Computed values

Compound & Space group & Case & Theory & Remark & Result & lab value \\
\hline
PtNi & Pmmn & - & GGA-PBEsol & - & density of electronic states g(E) within roughly 0.2 eV on either side of the Fermi level 1.522 states/eV per atom; spin polarisation of the electronic states near the Fermi level -56.08 %; maximum atom-resolved spin moment 0.733 μ_B; spin-orbit-induced magnetic anisotropy energy (positive for an easy axis) 0.587 meV/atom; E$_{MCA}$/V (easy axis positive) 7.271 MJ/m³; m$_L$ (most magnetic element) 0.023 μ_B & Ni0.5Pt0.5 (alloy, Fm-3m): ordered moment = 0.28 μB (for Ni, magnetic diffuse neutron scattering) \\
Mo2SSe3 & Cm & - & PET-OMAD-S+D3(BJ) (machine-learned potential) & - & energy relative to the ordered P21/m structure 0.394 meV/atom & - \\
ordered Rb$_{0.5}$K$_{0.5}$CuH$_2$ & F$\bar{4}$3m & - & r2SCAN meta-GGA & - & effective mass of electrons 0.25 m_e & - \\
CuIn5 & P4/mmm & - & optB88-vdW & doubtful & density of electronic states g(E) within roughly 0.2 eV on either side of the Fermi level 0.428 states/eV per atom & - \\
Mg2Sn2P3As & C2 & - & PET-MAD-S 1.6 (machine-learned potential) & without LO-TO splitting & highest-frequency Γ mode without LO–TO splitting 347 1/cm & - \\
CsScMnCl6 & P312 & - & PBEsol+DMFT & - & highest long-lived on-site d-electron moment in the paramagnetic (PM) phase 4.874 μ_B; largest instantaneous d-shell moment m$_{inst}$ 4.887 μ_B & - \\
SnGe$_4$C & Cm & - & PET-OMAD-S (machine-learned potential) & - & Voigt–Reuss–Hill shear modulus 39.44 GPa; polycrystalline Young's modulus (Hill) 101.3 GPa; polycrystalline Poisson's ratio ν (Hill average) 0.284; empirical-model Hv 5.955 GPa; v$_L$ (polycrystal) 4.749 km/s; speed of sound (shear waves, polycrystal) 2.607 km/s & - \\
Ga2AlPSe3 & Cm & - & r2SCAN meta-GGA & - & orientationally averaged effective hole mass (harmonic average) 0.857 m_e & - \\
LiScZr2O6 & R3 & - & DFT-LDA & doubtful: it includes the strain energy of another functional's geometry & E$_f$ -3.6 eV atom⁻¹ & - \\
SiN2 & Pa-3 & +1.2% biaxial strain in the (001) plane & SCAN+rVV10 & doubtful & orientationally averaged effective hole mass (harmonic average) 0.721 m_e & - \\
Ba2Cu2CoO2Se2 & I4/mmm & - & GGA-PBEsol & - & E$_f$ -1.3 eV atom⁻¹ & - \\
AlVCl4I2 & C2/m & - & r2SCAN+rVV10 & - & density ρ 3.405 g/cm3; mean nearest-neighbour (NN) spacing 2.425 angstrom; cell parameter a 6.896 angstrom; b 10.90 angstrom; c-axis lattice parameter 6.145 angstrom; cell angle beta (conventional cell) 90.95 deg & - \\
Fe$_3$GaN & Cmcm & - & GGA-PBEsol & - & volume per atom 10 Å^3/atom & - \\
CH$_4$N$_2$Se & P4/nmm & - & rev-vdW-DF2 & - & bulk modulus 20 GPa & - \\
Ba$_2$LaCoO$_6$ & Fm$\bar{3}$m & - & vdW-DF-cx & - & net spin moment 0.2 Bohr magnetons per atom & - \\
Mg$_2$HgSnSe$_4$ & Pmm2 & - & r2SCAN meta-GGA & - & Debye characteristic temperature from elastic data 253.8 K & - \\
Na4CdAs2 & R-3m & -1.2% biaxial strain in the (0001) plane & GGA-PBEsol & - & effective mass of electrons 0.14 m_e & - \\
LaAuSe$_2$ & Pc & - & r2SCAN meta-GGA & - & orientationally averaged effective hole mass (harmonic average) 0.833 m_e & - \\
BaSrTi2O6 & P4mm & - & HSE06 hybrid DFT & - & theoretical band gap 3.3 eV & Ba0.5Sr0.5TiO3 (alloy, Pm-3m): optical gap = 3.96 eV (film) \\
AlB2 & P6/mmm & +2% uniaxial strain along [1-100], other dimensions held & DFT-LDA & - & density of electronic states g(E) within roughly 0.2 eV on either side of the Fermi level 0.121 states/eV per atom; strain-induced change in total energy 5.960 meV/atom; uniaxial stress (tension positive) 11.36 GPa & - \\
ErZrCo$_2$ & Fm$\bar{3}$m & (110) biaxial strain, ε = +3% & HSE06 hybrid DFT & - & theoretical band gap 0.0 eV & - \\
V4WC4O & R-3m & - & HSEsol & - & theoretical band gap 0.0 eV & - \\
In3AlAs2Sb2 & Amm2 & - & PET-OMat-S (machine-learned potential) & without LO-TO splitting & highest-frequency Γ mode without LO–TO splitting 311 1/cm & - \\
Heusler Co$_2$FeGe & - & - & GGA-PBEsol & - & Debye characteristic temperature from elastic data 417.3 K & - \\
Ti$_2$NbWCo$_4$Al$_4$ & Cm & - & r2SCAN meta-GGA & - & theoretical band gap 0.0 eV & - \\
In$_5$N$_2$Sb$_3$ & Imm2 & +1.6% [010] uniaxial strain, lateral dimensions fixed & r2SCAN meta-GGA & - & density of electronic states g(E) within roughly 0.2 eV on either side of the Fermi level 0.244 states/eV per atom; strain-induced change in total energy 2.311 meV/atom; uniaxial stress (tension positive) 2.086 GPa & - \\
BaPbTe$_2$ & P4/mmm & - & PET-OMAD-S (machine-learned potential) & - & frequency of the lowest Γ-point optical mode (negative values denote imaginary frequencies) -48.59 1/cm & - \\
Ag$_3$PSe$_4$ & Pmn2$_1$ & (001) biaxial strain, ε = +1.5% & r2SCAN meta-GGA & - & theoretical band gap 0.7 eV & - \\
Heusler NbCo2Al & Fm-3m & - & GGA-PBEsol & - & net spin moment 0.5 Bohr magnetons per atom & saturation moment per atom = 0.338 μB (L2_1) \\
Ta5TiGa2C2 & Amm2 & - & r2SCAN meta-GGA & - & Debye characteristic temperature from elastic data 401.0 K & - \\
Au$_5$Si & Amm2 & - & r2SCAN meta-GGA & - & volume per atom 17 Å^3/atom & - \\
CoPtAgAl3 & I4/mmm & - & GGA-PBEsol & - & elastic tensor component C$_{13}$ 139.3 GPa; elastic tensor component C$_{33}$ 155.4 GPa; elastic tensor component C$_{44}$ 74.49 GPa; maximum atom-resolved spin moment 0.739 μ_B; polycrystalline Poisson's ratio ν (Hill average) 0.359; v$_L$ (polycrystal) 4.882 km/s & - \\